First-principles data

Q: What does PET-OMat-S (machine-learned potential) give for zirconium ruthenium nitride (ZrRuN$_2$) (R$\bar{3}$m, rhombohedral) ([0001]–[1$\bar{1}$00] shear strain: +2.4%) (remark: without LO-TO splitting)?
A: The highest-frequency Γ mode without LO–TO splitting is 607 1/cm.

Q: What does PET-OMAD-S (machine-learned potential) give for cesium nitride (CsN$_2$) (I4/mmm, tetragonal) (remark: without LO-TO splitting)?
A: The highest-frequency Γ mode without LO–TO splitting is 1927 1/cm.

Task: estimate the r2SCAN result for AlGa$_2$As$_2$Sb (P3m1, trigonal) (uniaxial ε_[11$\bar{2}$0] = +1.5%, ε$_⊥$ = 0) (remark: without LO-TO splitting).
Answer: highest-frequency Γ mode without LO–TO splitting 332 1/cm

Q: What does MACE-MPA-0 (machine-learned potential) give for NbWCSi (R3m, rhombohedral) (remark: without LO-TO splitting)?
A: The highest-frequency Γ mode without LO–TO splitting is 431 1/cm.

Task: estimate the PET-MAD-S 1.6 (machine-learned potential) result for Hf2ZrNbN4 (P-6m2) (remark: without LO-TO splitting).
Answer: highest-frequency Γ mode without LO–TO splitting 660 1/cm

Task: estimate the r2SCAN result for wurtzite AlP (P63mc) (-2.4% biaxial strain in the (11-20) plane) (remark: without LO-TO splitting).
Answer: highest-frequency Γ mode without LO–TO splitting 455 1/cm

Task: estimate the PET-OMat-S (machine-learned potential) result for scandium gallium aluminum nitride (ScGa$_2$Al$_3$N$_6$) (Cm, monoclinic) (remark: without LO-TO splitting).
Answer: highest-frequency Γ mode without LO–TO splitting 740 1/cm

Q: What does PET-OMAD-S+D3(BJ) (machine-learned potential) give for InB4N3As2 (Cm) (remark: without LO-TO splitting)?
A: The highest-frequency Γ mode without LO–TO splitting is 1323 1/cm.

Task: estimate the PET-OMAD-S (machine-learned potential) result for ordered CaCl$_{0.4}$Br$_{1.6}$ (P4/n, tetragonal) (remark: without LO-TO splitting).
Answer: highest-frequency Γ mode without LO–TO splitting 224 1/cm

Task: estimate the r2SCAN result for scandium aluminum carbide (ScAl$_3$C$_3$) (P6$_3$/mmc, hexagonal) (+1.5% (0001) biaxial strain) (remark: without LO-TO splitting).
Answer: highest-frequency Γ mode without LO–TO splitting 853 1/cm

Task: estimate the CHGNet 0.3.0 (machine-learned potential) result for rock-salt yttrium monoarsenide (Fm$\bar{3}$m, cubic) (uniaxial ε_[001] = -2.25%, ε$_⊥$ = 0) (remark: without LO-TO splitting).
Answer: highest-frequency Γ mode without LO–TO splitting 135 1/cm

Task: estimate the PBE result for SiGe (Pmma) (remark: without LO-TO splitting).
Answer: highest-frequency Γ mode without LO–TO splitting 466 1/cm
Experimentally, Si0.5Ge0.5 (diamond-type random alloy, Fd-3m) has a highest zone-centre phonon of 490 cm⁻¹ (film, 300 K, Raman scattering).

Task: estimate the EAM (force field) result for intermetallic Ag$_2$Cu$_3$ (R$\bar{3}$m, rhombohedral) (remark: without LO-TO splitting).
Answer: highest-frequency Γ mode without LO–TO splitting 243 1/cm

Q: What does MEAM (force field) give for B2 FeCo (Pm$\bar{3}$m, cubic) (-2% (001) biaxial strain) (remark: without LO-TO splitting)?
A: The highest-frequency Γ mode without LO–TO splitting is 296 1/cm.

Q: What does SevenNet-0 (machine-learned potential) give for ordered Sn$_{0.3}$Ge$_{0.3}$Si$_{0.4}$ (Imm2, orthorhombic) (remark: without LO-TO splitting)?
A: The highest-frequency Γ mode without LO–TO splitting is 390 1/cm.

Task: estimate the SevenNet-l3i5 (machine-learned potential) result for strontium iron bismuth oxide (Sr$_2$FeBiO$_6$) (P4/mmm, tetragonal) (remark: without LO-TO splitting).
Answer: highest-frequency Γ mode without LO–TO splitting 688 1/cm

Q: What does SevenNet-l3i5 (machine-learned potential) give for KTaO3 (Pm-3m) (-2% biaxial strain in the (001) plane) (remark: without LO-TO splitting)?
A: The highest-frequency Γ mode without LO–TO splitting is 579 1/cm.
In experiments on unstrained KTaO3 (cubic perovskite, Pm-3m), the highest zone-centre phonon is 838 cm⁻¹ (232 K, infrared reflectance).

Task: estimate the MACE-MPA-0 (machine-learned potential) result for triiron aluminide (Fm$\bar{3}$m, cubic) (remark: without LO-TO splitting).
Answer: highest-frequency Γ mode without LO–TO splitting 330 1/cm

Q: What does GFN1-xTB (tight binding) give for CuPt-ordered InP$_{0.5}$As$_{0.5}$ (ε_[0001] = +1%, uniaxial) (remark: without LO-TO splitting)?
A: The highest-frequency Γ mode without LO–TO splitting is 325 1/cm.

Task: estimate the PET-MAD-S 1.6+D3(BJ) (machine-learned potential) result for Ca$_2$H$_2$ClBr (P4mm, tetragonal) (remark: without LO-TO splitting).
Answer: highest-frequency Γ mode without LO–TO splitting 1039 1/cm

Q: What does LDA give for Sc$_2$Ge$_2$Se$_5$ (P$\bar{3}$m1, trigonal) (remark: without LO-TO splitting)?
A: The highest-frequency Γ mode without LO–TO splitting is 287 1/cm.

Q: What does LDA give for ordered Ge$_{0.5}$Si$_{0.5}$O$_2$ (Cmmm, orthorhombic) ([001]–[010] shear strain: +3%) (remark: without LO-TO splitting)?
A: The highest-frequency Γ mode without LO–TO splitting is 895 1/cm.

Q: What does PET-OMat-S (machine-learned potential) give for aluminum molybdenum nitride (AlMoN$_2$) (P$\bar{3}$m1, trigonal) (in the VMoN$_2$ lattice) (remark: without LO-TO splitting)?
A: The highest-frequency Γ mode without LO–TO splitting is 676 1/cm.

Q: What does PBE give for AlIn$_2$PAs$_2$ (Imm2, orthorhombic) (remark: without LO-TO splitting)?
A: The highest-frequency Γ mode without LO–TO splitting is 365 1/cm.

Task: estimate the PBEsol result for TiYAl2O6 (I-42m) (remark: without LO-TO splitting).
Answer: highest-frequency Γ mode without LO–TO splitting 807 1/cm

Q: What does PET-MAD-S 1.6 (machine-learned potential) give for sodium beryllium arsenide (NaBeAs) (F$\bar{4}$3m, cubic) (remark: without LO-TO splitting)?
A: The highest-frequency Γ mode without LO–TO splitting is 435 1/cm.

Task: estimate the SevenNet-0 (machine-learned potential) result for ordered In$_{0.5}$Al$_{0.5}$As$_{0.5}$Sb$_{0.5}$ (P3m1, trigonal) (+0.75% (10$\bar{1}$0) biaxial strain) (remark: without LO-TO splitting).
Answer: highest-frequency Γ mode without LO–TO splitting 296 1/cm

Q: What does LDA give for rock-salt vanadium(III) nitride (in the VC lattice) (remark: without LO-TO splitting)?
A: The highest-frequency Γ mode without LO–TO splitting is 367 1/cm.

Task: estimate the RPBE result for In$_3$PAs$_2$ (Imm2, orthorhombic) (remark: without LO-TO splitting).
Answer: highest-frequency Γ mode without LO–TO splitting 287 1/cm

Q: What does PBEsol give for tungsten diarsenide (I4/mmm, tetragonal) (remark: without LO-TO splitting)?
A: The highest-frequency Γ mode without LO–TO splitting is 199 1/cm.

Q: What does PET-MAD-S 1.6 (machine-learned potential) give for intermetallic SrGa$_2$Zn$_2$ (Imm2, orthorhombic) (remark: without LO-TO splitting)?
A: The highest-frequency Γ mode without LO–TO splitting is 190 1/cm.

Q: What does r2SCAN give for hexagonal lanthanum(III) oxide (P$\bar{3}$m1, trigonal) (+1.5% (0001) biaxial strain) (remark: without LO-TO splitting)?
A: The highest-frequency Γ mode without LO–TO splitting is 438 1/cm.
In experiments on unstrained La2O3 (P-3m1), the highest zone-centre phonon is 408 cm⁻¹ (single crystal, Raman spectroscopy).